Q: What does PET-MAD-S 1.6 (machine-learned potential) give for monoclinic HfWTi2Si4 (Pm) (under uniaxial strain of +1.6% in the [100] direction)?
A: The E_strain is 3.089 meV/atom and the σ_uniaxial (tensile > 0) is 4.070 GPa.

Q: What does GW (G0W0 from PBE) give for orthorhombic GeSiO4 (Cmmm) (+2% [001] uniaxial strain, lateral dimensions fixed)?
A: The theoretical lowest direct bandgap is 4.918 eV.

Q: What does PBE give for Cd3SSeTe (P3m1) (remark: doubtful)?
A: The volume per atom is 31 A^3/atom.

Q: What does revTPSS give for tetragonal Ni5Zn4Sn (P4/mmm)?
A: The D(E) averaged from about 0.2 eV below to about 0.2 eV above EF is 0.524 states/eV per atom.

Q: What does vdW-DF-cx give for InBNSb (P-6m2)?
A: The softest optical mode frequency at q = 0 (negative if unstable) is -196.4 1/cm.

Task: estimate the r²SCAN result for wurtzite AlSb (P63mc).
Answer: volume per atom 30 A^3/atom
When AlSb (F-43m) is measured, the volume is 28.86 Å³/atom (diffraction).

Task: estimate the r²SCAN result for rhombohedral TaNbC2 (R-3m).
Answer: D(E) averaged from about 0.2 eV below to about 0.2 eV above EF 0.333 states/eV per atom and average band velocity magnitude at EF 7.699 10⁵ m/s

Q: What does Stillinger-Weber (force field) give for wurtzite GaN (P63mc) (+2% biaxial strain in the (0001) plane)?
A: The E_strain is 11.54 meV/atom and the direction-averaged in-plane stress σip (positive for tension) is 7.910 GPa.